Compound; Space group; Case; Theory; Remark; Result; experiment
cubic CsK2P; No. 225; -; DFT-HSE06; -; computed Eg 2.08 eV; -
trigonal V4CP3; No. 164; -; DFT-r2SCAN; -; net spin moment 0.00 μB/atom; -
SmBiAl2Mo2O12; P21; temperature: 300; Boltzmann equation in the hybrid HSE06; -; "average lattice thermal conductivity at 300 K from the Boltzmann transport equation (HSE06) 2.33 W/m·K; lowest directional lattice thermal conductivity at 300 K from the Boltzmann transport equation with HSE06 1.76 W/m·K; anisotropy factor κ_lat(max)/κ_lat(min) at T = 300 K from the BTE with the HSE06 hybrid functional 1.53; average phonon broadening relative to mode frequency at 300 K from the BTE with the HSE06 hybrid functional 2.71 %; coherence (tunnelling) conductivity normalised to total κL at 300 K (HSE06 + BTE) 32.93 %"; -
rhombohedral Mg3VO4; No. 166; temperature: 300; Boltzmann equation in PET-OMat, on a structure that the potential relaxed and DFT didn't; -; "mean lattice thermal conductivity κL at 300 K (BTE, machine learning potential) 18.55 W/m·K; MLIP-BTE lattice thermal conductivity κL in the best-conducting direction at 300 K 20.93 W/m·K; LTC in the most thermally resistive direction at 300 K from the phonon Boltzmann equation with MLIP force constants 13.79 W/m·K; anisotropy factor κ_lat(max)/κ_lat(min) at T = 300 K from the BTE with MLIP force constants 1.52; mean lattice contribution to the thermal conductivity at 300 K with all elements monoisotopic (Boltzmann equation, machine-learnt potential) 19.52 W/m·K; mean relative phonon linewidth at 300 K (BTE, machine-learning potential) 1.05 %"; -
tetragonal aluminum antimonate; No. 113; -; DFT-r2SCAN; -; "elastic shear modulus 130 GPa; Young modulus 327 GPa"; -
tetragonal BaLa2ZnTe5; No. 140; -; r²SCANh; -; ΔEf -1.67 eV/atom; -
YWC2; Pnma; -; DFT-r2SCAN; -; "ratio of the second-largest to the largest principal plasma energy 0.88; solar absorptance of a flat surface 50 %; light transmittance τv of a layer of thickness 10 nm under daylight illumination 27 %; LSPR quality factor −ε′/ε″ (λ = 633 nm) 0.00; reflectivity at 633 nm 48 %; 633 nm reflectivity contrast between light polarizations 6 points"; -
trigonal Ni3BeZn2; No. 164; -; DFT-r2SCAN; -; "density 8.13 g/cm3; signed distance to the hull of all other phases (positive above) 81 meV atom⁻¹; cohesive energy 3.69 eV/atom; DOS at the Fermi level 0.40 per eV per atom"; -
tetragonal FeB2O4; No. 122; -; r²SCAN+U; the magnetic order is undecided; "maximum on-site magnetic moment 3.49 μB; μ_0M_s 0.24 T; magnetic energy difference ΔE = E_other − EFM (lowest-energy other order) -2 meV per magnetic atom"; -
tetragonal KBa4Be4Nb2O6(BO3)4ICl2; No. 102; -; DFT-r2SCAN; -; K0 62 GPa; -
orthorhombic LuScAl2O6; No. 26; gap: G0W0; MPB, on r²SCAN with the gap of G0W0@r²SCAN; -; min. wavelength for anomalous dispersion (negative β2) in a waveguide 479 nm; -
orthorhombic GaAl2As3; No. 44; temperature: 300; DFT-r2SCAN; -; lattice thermal conductivity κL in the c direction at 300 K from the phonon BTE with the r2SCAN functional 43.30 W/m·K; -
hexagonal HfTaAs2; No. 187; (11-21) surface plane; r²SCAN+rVV10; -; surface formation energy 2.02 J/m^2; -
rutile nickel dioxide; -; spin-restricted; DFT-r2SCAN; -; volume 8.7 Å³ per atom; -
tetragonal KHfSb; No. 129; -; DFT-r2SCAN; -; net spin moment 0.00 μB/atom; -
Ta5Ru3; Im-3m; spin-orbit: if heavy; the bands' velocities (r²SCAN, with PBEsol's spin-orbit correction); -; plasma frequency (r2SCAN, with any SOC correction) 3.71 eV; -
hexagonal Sr3Ir2O8; No. 190; -; DFT-HSE06; -; computed Eg 2.27 eV; -
monoclinic PbS5; No. 11; (10-1) surface plane; r²SCAN+rVV10; -; surface formation energy 0.21 J/m^2; -
monoclinic CdAl3SiN5; No. 4; -; r²SCAN+rVV10; -; ΔEf -1.28 eV/atom; -
Sr7Zr4Nb4O24; R3; -; PBEsol, from the Fermi surface; -; average unscreened plasma frequency 2.40 eV; -
Li6BiTe2; P-3m1; (01-11) surface; r²SCAN+D4; -; work function Φ 3.86 eV; -
trigonal GeSi3O8; No. 154; -; DFT-r2SCAN; -; volume 12.8 Å³ per atom; -
tetragonal aluminum tantalate; No. 109; temperature: 300; DFT-r2SCAN; -; lattice thermal conductivity κL in the c direction at 300 K from the phonon BTE with the r2SCAN functional 10.67 W/m·K; AlTaO4 (C2/m): thermal conductivity = 3.9 W/(m K) (polycrystal, 94.5% dense, 298 K, laser flash with DSC heat capacity)
orthorhombic Pt2Al3Ge; No. 62; -; DFT-r2SCAN; -; volume 17.1 Å³ per atom; -